Calculated properties

| crystal | symmetry | case | theory | remark | volume [Å³ per atom] | measured |
|---|---|---|---|---|---|---|
| BaCa3Zn4Ge4 | #12 | -1.6% uniaxial strain along [001] | GGA-PBEsol | - | 22.3 | - |
| Zn2Ge2P3As | #5 | - | DFT-LDA | - | 19.8 | - |
| WMoTeS2Se | #6 | - | rVV10 | doubtful: it relaxed to a cell whose proportions differ from the given one's by over 8% | 21.4 | - |
| BeCu2SiS4 | I-42m | +1% biaxial strain in the (100) plane | r2SCAN meta-GGA | - | 16.7 | - |
| Ga2S2Te | Cc | -3% uniaxial strain along [100] | GGA-PBEsol | - | 24.7 | - |
| ZrCuAl5 | #123 | - | HSE06 hybrid DFT | - | 16.7 | - |
| PdAg | Fd-3m | - | r2SCAN meta-GGA | - | 15.9 | - |
| Hf2Zr2P | #164 | - | HSEsol | - | 21.0 | - |
| BaCuSi | #187 | - | HSE06 hybrid DFT | - | 25.5 | - |
| ordered In0.5Al0.5N | #166 | at 2.5 GPa | SevenNet-0 (machine-learned potential) | - | 10.6 | - |
| HfRu3N4 | #221 | - | GGA-PBEsol | - | 10.1 | - |
| Ca6ZrSe8 | #225 | - | PET-MAD-S 1.6 (machine-learned potential) | - | 27.3 | - |
| AgAu5Zn4 | #12 | - | r2SCAN meta-GGA | - | 16.0 | - |
| L12 Fe3Ge | - | - | BLYP | - | 12.7 | Fe3Ge (P63/mmc): volume 12.21 Å³/atom (diffraction) |
| BaRu2O6 | #162 | - | PET-OMat-S (machine-learned potential) | - | 15.3 | - |
| Y2RuZn | #123 | - | revTPSS | - | 20.5 | - |